Calculated properties

When Na2O (Fm-3m) is measured, the volume is 14.25 Å³/atom (diffraction). With PBE, we obtain for antifluorite Na₂O a V/N of 15 Å^3/atom.

Calculations on SnPb₂S₂Se (space group I4/mmm) with PET-OMAD-S (machine-learned potential) yield a V/N of 26 Å^3/atom.

In the lab, unstrained PtS (P42/mmc) shows a volume of 18.36 Å³/atom (diffraction). With PET-OMat-S (machine-learned potential), we obtain for PtS (space group P42/mmc) (-1% biaxial strain in the (001) plane) a V/N of 19 Å^3/atom.

In experiments on ZnO (P63mc) at ambient pressure, the volume is 11.80 Å³/atom (diffraction). Calculations on B3 ZnO (at 2 GPa) with PBEsol yield a V/N of 12 Å^3/atom.

Measurements on RbI (Fm-3m) find a volume of 49.21 Å³/atom (diffraction). With PBEsol, we obtain for rock-salt RbI a V/N of 49 Å^3/atom.

As measured, CdSe (P63mc) has a volume of 28.05 Å³/atom (diffraction). Calculations on zinc-blende CdSe with PBEsol yield a V/N of 28 Å^3/atom.

Calculations on TaWNb2 (space group F-43m) with r2SCAN yield a V/N of 17 Å^3/atom.

With PW91, we obtain for Ca₃GeP (space group Pm3̄m) a V/N of 31 Å^3/atom.

In the lab, Si (Fd-3m) at ambient pressure shows a volume of 20.02 Å³/atom (diffraction). Calculations on diamond cubic Si (space group Fd3̄m) (at 2 GPa) with PBE yield a V/N of 20 Å^3/atom.

In experiments on ZrB2 (P6/mmm), the volume is 10.18 Å³/atom (diffraction). Calculations on AlB2-type ZrB2 (space group P6/mmm) with PBE yield a V/N of 10 Å^3/atom.

Calculations on Hf3SiN4 (space group Pm-3m) with PBEsol yield a V/N of 11 Å^3/atom.

Calculations on Hf₂ZrTaN₄ (space group I4̄m2) with SevenNet-l3i5 (machine-learned potential) yield a V/N of 12 Å^3/atom.

Calculations on CdMg₂N₂ (space group P3̄m1) with PBEsol yield a V/N of 13 Å^3/atom.

With r²SCAN+D4, we obtain for Ga₄P₃N (space group P4̄3m) a V/N of 18 Å^3/atom.

Calculations on Ni₃AgIn₂ (space group P6̄m2) with optB86b-vdW yield a V/N of 17 Å^3/atom.

With Stillinger-Weber (force field), we obtain for CdHgS₂ (space group P4̄m2) a V/N of 25 Å^3/atom.

With r2SCAN, we obtain for Ta₂Si (space group I4/mcm) (at 4 GPa) a V/N of 16 Å^3/atom.

With PBE, we obtain for RuCuAl₂ (space group P4/mmm) a V/N of 14 Å^3/atom.

In experiments on SiC (F-43m), the volume is 10.35 Å³/atom (diffraction). Calculations on 3C-SiC with r2SCAN yield a V/N of 10 Å^3/atom.

In experiments on unstrained CdF2 (Fm-3m), the volume is 13.03 Å³/atom (diffraction). With PET-OMAD-S (machine-learned potential), we obtain for cubic CdF₂ (+2.4% biaxial strain in the (001) plane) a V/N of 13 Å^3/atom.

Measurements on V (Im-3m) find a volume of 13.94 Å³/atom (diffraction). With LDA, we obtain for bcc V a V/N of 13 Å^3/atom.

In experiments on SrGe2 (P-3m1), the volume is 25.11 Å³/atom (diffraction). Calculations on SrGe₂ (space group P6/mmm) with PBEsol yield a V/N of 25 Å^3/atom.

Calculations on GeC (space group R3̄m) (-1.2% uniaxial strain along [0001]) with PBEsol yield a V/N of 12 Å^3/atom.

When CsNaS (P4/nmm) at ambient pressure is measured, the volume is 30.43 Å³/atom (diffraction). Calculations on CsNaS (space group P4/nmm) (at 0.5 GPa) with PBEsol yield a V/N of 29 Å^3/atom.

When Ba (Im-3m) is measured, the volume is 63.44 Å³/atom (300 K, diffraction). Calculations on Ba (space group Im-3m) with LDA yield a V/N of 54 Å^3/atom.

Measurements on AgLi (Pm-3m) find a volume of 15.90 Å³/atom (diffraction). Calculations on AgLi (space group I41/amd) with r2SCAN yield a V/N of 16 Å^3/atom.

As measured, SrSe (Fm-3m) has a volume of 30.23 Å³/atom (diffraction). With PBE, we obtain for rock-salt SrSe (space group Fm-3m) a V/N of 31 Å^3/atom.

In experiments on CsI (Pm-3m), the volume is 47.62 Å³/atom (diffraction). With PBEsol, we obtain for CsCl-type CsI a V/N of 46 Å^3/atom.

With MACE-MPA-0 (machine-learned potential), we obtain for ZrTi₂HfN₄ (space group P4mm) a V/N of 11 Å^3/atom.

With PBEsol, we obtain for Ge₂O (space group P3̄m1) a V/N of 14 Å^3/atom.

In the lab, TaC (Fm-3m) at ambient pressure shows a volume of 11.04 Å³/atom (diffraction). Calculations on rock-salt TaC (at 16 GPa) with CHGNet 0.3.0 (machine-learned potential) yield a V/N of 11 Å^3/atom.

When Sn (Fd-3m) is measured, the volume is 34.19 Å³/atom (diffraction). With LDA, we obtain for diamond cubic Sn a V/N of 34 Å^3/atom.